First-principles data

When Be4CdTe5(10-3) surface (C2, No. 5) is calculated with r2SCAN+rVV10, the surface energy γ is 0.50 J m-2. When Cr23C6-type Fe23B6 (Fm-3m) is calculated with r2SCAN, the bulk modulus B is 191 GPa. When CsCuS4Sc2(10-2) surface (P2/m, No. 10) is calculated with r2SCAN+rVV10, the surface energy γ is 0.51 J m-2. When AsB3P2 (Cmc21, No. 36) is calculated with the study of doping limits (r2SCAN, against HSE06's band edges), the p-type doping limit above the VBM is -1.22 eV and the n-type Fermi-level limit below E_C is -0.25 eV. We ran HSE06 on CdN8Sn4Zn3 (C2, No. 5) and found that its theoretical fundamental gap including spin–orbit effects is 0.91 eV. We ran HSE06 on AsGa3O6 (R3m, No. 160) and found that its theoretical band gap is 4.72 eV. When TiMn6Ge6 (P6/mmm) (elements: metals) is calculated with r2SCAN, the minimum site-exchange energy of two unlike atoms is 0.93 eV. We ran r2SCAN+rVV10 on BiC9Co3O9 (P63mc, No. 186) and found that its volume is 15.9 A^3/atom. Experiment gives BiC9Co3O9 (P63mc) a volume of 17.69 Å³/atom (diffraction). When BiK3O9Pa2(100) surface (Cmmm, No. 65) is calculated with r2SCAN, the surface energy γ is 1.13 J m-2. When KMn3Sb4 (P-3m1, No. 164) is calculated with r2SCAN, the mass density is 5.59 g/cm^3, the energy relative to competing phases is 42 meV per atom, the crystal binding energy relative to isolated atoms is 2.87 eV per atom and the DOS(E_F) is 0.20 per eV per atom. We ran HSE06 with spin-orbit coupling on chalcopyrite InGaP2 (I-42d) and found that its theoretical band gap is 1.94 eV. In experiments on Ga0.5In0.5P (alloy, F-43m), the band gap is 1.98 eV. We ran RPBE on MnSi4Ta(110) surface (P4/mmm, No. 123) (slab: large) and found that its RPBE-calculated hydrogen adsorption energy ΔE_H* is -0.23 eV. When Ti3W2NiCu3 (I4mm) is calculated with r2SCAN, the current spin polarization P (majority minus minority) is 0.00 %, the minimum plasma energy ħω_p over all directions is 1.97 eV, the largest principal plasma frequency is 4.24 eV, the ρ × λ is 14.7 10⁻¹⁶ Ω m², the best-axis ρλ product is 11.0 10⁻¹⁶ Ω m² and the ρλ figure of merit along the least favorable axis is 45.3 10⁻¹⁶ Ω m². We ran a learned potential, on slabs that it relaxed and DFT didn't on Zr4Co2N (Fd-3m) and found that its average surface energy of the equilibrium crystal shape from slabs relaxed with a machine-learned potential rather than DFT is 2.41 J m-2, its relative area of the predominant {hkl} family on the equilibrium crystal shape (ECS), from MLIP-optimized slabs without DFT reoptimization is 24 %, its equilibrium morphology flatness from MLFF-optimised slabs without DFT re-optimisation is 1, its elongation of the Wulff construction from slabs optimized with a machine learning interatomic potential but not with DFT is 1 and its Wulff shape sphericity (MLIP-relaxed slabs, no DFT relaxation) is 0.99. We ran G0W0 from r2SCAN on AgCsTe (Pmma, No. 51) (start: r²SCAN) and found that its G0W0-corrected r2SCAN minimum direct band gap is 2.95 eV and its minimum direct gap minus fundamental gap from G0W0 on top of r2SCAN is 0.00 eV. We ran r2SCAN with independent particles and HSE06's gap on HfNb2O12Y4 (C2/m, No. 12) (gap: HSE06, wavelength: 589, thickness: 500) and found that its abs. coeff. (589 nm) is 0.00 per μm, its photovoltaic efficiency limit for an absorber thickness of 500 nm is 3.1 % and its ε_∞ (IPA) is 4.51. When AgRbS2SeZr (Cmcm, No. 63) is calculated with r2SCAN, the bulk modulus B is 36 GPa. We ran r2SCAN on KHfAsSe (R3m) and found that its volume is 25.9 A^3/atom. We ran r2SCAN on Ca3O12SrTi4 (Pm, No. 6) and found that its stabilisation energy of the self-trapped hole relative to the delocalised hole is 0.47 eV and its energy of the self-trapped hole level above the valence band maximum is 1.31 eV. When AlO3Ti (P-1, No. 2) is calculated with r2SCAN+U, the total magnetic moment per atom is 0.00 μB/atom. When CaCoSi2 (Cmcm, No. 63) is calculated with r2SCAN, the formation energy per atom is -0.48 eV per atom. When GaInTe2 (P2/m, No. 10) is calculated with r2SCAN+rVV10, the formation energy per atom is -0.41 eV per atom. When CdIn2GeN4 (Pmn21) is calculated with r2SCAN, the volume is 14.3 A^3/atom. When LaMoO6Sb (P21/m, No. 11) is calculated with r2SCAN, with faces that a learned potential relaxed and DFT didn't, the formation energy of a 5 nm nanoparticle from MLIP-relaxed slabs (no DFT relaxation) is -2.377 eV per atom.